Calculated properties

With DFT-LDA, we obtain for PdAlSn [R3m] (with the lattice vectors of PdInSn) a calculated band gap of 0.0 eV. Calculations on 1T-TiTe₂ [P3̄m1] with DFT-LDA yield a calculated band gap of 0.0 eV. Experimentally, it has a band gap of 0 eV (metallic, no gap). Calculations on BaS [P6₃/mmc] with AM05 yield a calculated band gap of 2.0 eV. In the lab, BaS (rock salt, Fm-3m) shows a band gap of 3.8 eV (indirect). Calculations on BiSbSe3 [P21/m] with HSE12s yield a calculated band gap of 0.9 eV. With HSE06 hybrid DFT, we obtain for rock-salt CdO (-1% (001) biaxial strain) (remark: doubtful) a calculated band gap of 0.8 eV. Experimentally, unstrained CdO (Fm-3m) has an optical gap of 2.1 eV (mostly optical values, may exceed electronic gap). Calculations on Ba3Sr3Ir3Al2Ga [Cm] (+0.8% uniaxial strain along [010]) with DFT (PBEsol) yield a calculated band gap of 0.0 eV. With r2SCAN+rVV10, we obtain for C₄H₅NO₄S [P1̄] a calculated band gap of 3.9 eV. With r2SCAN0, we obtain for orpiment (As₂S₃) (-2% (010) biaxial strain) a calculated band gap of 3.5 eV. Measurements on unstrained As2S3 (orpiment, P21/c) find a band gap of 2.6 eV (approximate). Calculations on Cs₃RhCl₆ [R3̄] with evGW@r2SCAN yield a calculated band gap of 5.4 eV. Calculations on bcc Sb (external pressure of 1 GPa) with MN15-L yield a calculated band gap of 0.0 eV. As measured, Sb (amorphous) at ambient pressure has a band gap of 0.1 eV. Calculations on ordered Hf₀.₇₅Zr₀.₂₅O₂ [P4̄m2] (-1% (110) biaxial strain) with HSE06@PBE yield a calculated band gap of 6.3 eV. Calculations on Sc₂HfZr₂Co₂ [P1] (+2% uniaxial deformation along [100]) with HSE06 hybrid DFT yield a calculated band gap of 0.0 eV. Calculations on NbMnPtAl [F-43m] with HSE06 hybrid DFT yield a calculated band gap of 0.0 eV. Calculations on Sr₃In₂O₆ [I4/mmm] (-0.75% (001) biaxial strain) with HSE06 hybrid DFT yield a calculated band gap of 2.3 eV. With r2SCAN+D3(BJ), we obtain for CCl₂OS [P2₁/c] a calculated band gap of 3.3 eV. With HSE06+D3, we obtain for Kr [Im-3m] a calculated band gap of 8.6 eV. Measurements on Kr (solid) find a band gap of 11.6 eV (ionization to conduction band bottom).